{"formula": "BaCdSn", "sg": "P63/mmc", "xc": "PBEsol", "theoretical band gap [eV]": 0.00}
{"formula": "HfCu2", "sg": "P6/mmm", "xc": "HISS", "remark": "without LO-TO splitting", "highest zone-center phonon [cm⁻¹]": 230}
{"formula": "orthorhombic BeSiN2", "sg": "Pna21", "case": "-1.6% biaxial strain in the (001) plane", "xc": "PBEsol", "theoretical smallest direct gap [eV]": 4.973}
{"formula": "Bi4As2Se3", "sg": "P-3m1", "case": "-3% uniaxial strain along [1-100]", "xc": "HSE06+D3", "theoretical band gap [eV]": 0.70}
{"formula": "BaMgS2O8", "sg": "R-3", "xc": "PET-MAD-S 1.6+D3(BJ) (machine-learned potential)", "bulk modulus [GPa]": 63}
{"formula": "MnGa2S2Se2", "sg": "P1", "xc": "r²SCAN", "magnetic moment [μB per atom]": 0.71}
{"formula": "Ga6N2SbAs3", "sg": "P1", "xc": "PET-OMAD-S (machine-learned potential)", "bulk modulus [GPa]": 82}
{"formula": "Mg2ZnCd2O5", "sg": "Imm2", "xc": "LDA", "formation energy [eV per atom]": -1.84}
{"formula": "CsLiCdSe2", "sg": "I-4m2", "xc": "PBEsol", "volume [Å³ per atom]": 27.4}
{"formula": "Rh2FeGa", "sg": "P4/mmm", "xc": "HSE06", "magnetic moment [μB per atom]": 1.17}
{"formula": "Ba2HfTiRh2P4", "sg": "C222", "xc": "PBEsol", "formation energy [eV per atom]": -1.11}
{"formula": "Ga4Al2P3As3", "sg": "P-4m2", "xc": "PET-OMat-S (machine-learned potential)", "lowest optical phonon at the zone centre (negative if imaginary) [cm⁻¹]": 57.00}
{"formula": "YRu2GeSi", "sg": "I4mm", "xc": "PBEsol", "remark": "doubtful: the average over energy may be far from the value at the Fermi level itself, and can even change the other way", "density of states within about 0.2 eV of the Fermi level [states/eV per atom]": 0.540}
{"formula": "CoBiS", "sg": "Pmn21", "xc": "WC", "remark": "doubtful: it includes the strain energy of another functional's geometry", "formation energy [eV per atom]": -0.29}
{"formula": "Hf3Sb", "sg": "Pm-3n", "xc": "PBEsol", "bulk modulus [GPa]": 121}
{"formula": "BaSrGe4As4", "sg": "P2/m", "xc": "vdW-DF3-opt1", "formation energy [eV per atom]": -0.45}
{"formula": "VSnS2Se2", "sg": "P-3m1", "case": "on the lattice of NbSnS2Se2", "xc": "HSE06", "largest spin moment on one atom [μB]": 1.394}
{"formula": "Ca3MgRh4N4", "sg": "I4/mmm", "xc": "r²SCAN+D3(BJ)-ATM", "density of states within about 0.4 eV of the Fermi level [states/eV per atom]": 0.459, "energy of mixing from CaRhN and MgRhN in the P4/mmm structure [meV/atom]": 44.30}
{"formula": "Mg4STe3", "sg": "R3m", "xc": "r²SCAN", "remark": "without LO-TO splitting", "highest zone-center phonon [cm⁻¹]": 364}
{"formula": "ZrSi", "sg": "Fm-3m", "expt.": "ZrSi (Cmcm): volume 17.49 Å³/atom (diffraction)", "xc": "r²SCAN", "volume [Å³ per atom]": 19.7}
{"formula": "Mg4InGaBi2N8", "sg": "Pm", "xc": "PBEsol", "electron effective mass [electron masses]": 0.08}
{"formula": "YScSn", "sg": "P4/nmm", "xc": "PBEsol", "elastic constant C33 [GPa]": 160.2, "elastic constant C44 [GPa]": 37.15, "Drude plasma energy (mean over directions) [eV]": 2.266, "Drude plasma energy (in the basal plane) [eV]": 2.318, "Drude plasma energy (along c) [eV]": 2.156, "resistivity times mean free path, ρλ (mean over directions) [10⁻¹⁶ Ω m²]": 23.67}
{"formula": "Ti2GeO", "sg": "R3m", "xc": "r²SCAN", "formation energy [eV per atom]": -1.45}
{"formula": "NiBi2", "sg": "C2/m", "case": "+2.4% uniaxial strain along [001]", "xc": "HSE06", "remark": "without LO-TO splitting", "highest zone-center phonon [cm⁻¹]": 210}
{"formula": "MgHfAs2", "sg": "R-3m", "xc": "LDA", "remark": "doubtful: it includes the strain energy of another functional's geometry", "formation energy [eV per atom]": -0.78}
{"formula": "Sc2ZrZn", "sg": "P4/mmm", "xc": "PET-OMat-S (machine-learned potential)", "shear modulus (Hill average) [GPa]": 34.80, "Young's modulus (Hill average) [GPa]": 89.31, "Poisson's ratio (Hill average)": 0.283, "longitudinal speed of sound in a polycrystal [km/s]": 4.897, "transverse speed of sound in a polycrystal [km/s]": 2.692, "elastic Debye temperature [K]": 322.2}
{"formula": "Ba2SeH2", "sg": "P-3m1", "xc": "PBEsol", "elastic Debye temperature [K]": 228.0}
{"formula": "Ta2V2WCr", "sg": "P4mm", "xc": "PBEsol", "volume [Å³ per atom]": 14.7}
{"formula": "Al4BAs4Sb", "sg": "R3m", "xc": "SevenNet-0 (machine-learned potential)", "elastic constant C44 [GPa]": 23.39, "Poisson's ratio (Hill average)": 0.315, "Vickers hardness (empirical estimate) [GPa]": 4.208, "longitudinal speed of sound in a polycrystal [km/s]": 5.100, "transverse speed of sound in a polycrystal [km/s]": 2.649, "elastic Debye temperature [K]": 312.2}
{"formula": "TaCo3", "sg": "I4/mmm", "xc": "BEEF-vdW", "magnetic moment [μB per atom]": 0.60}
{"formula": "PbAgBi", "sg": "P63mc", "xc": "HSE06", "elastic constant C33 [GPa]": 47.92, "elastic constant C44 [GPa]": 22.37, "Poisson's ratio (Hill average)": 0.354, "longitudinal speed of sound in a polycrystal [km/s]": 2.532, "transverse speed of sound in a polycrystal [km/s]": 1.203, "elastic Debye temperature [K]": 132.5}
{"formula": "MgCd4O5", "sg": "I4/m", "case": "-1% biaxial strain in the (100) plane", "xc": "SevenNet-0 (machine-learned potential)", "volume [Å³ per atom]": 12.8}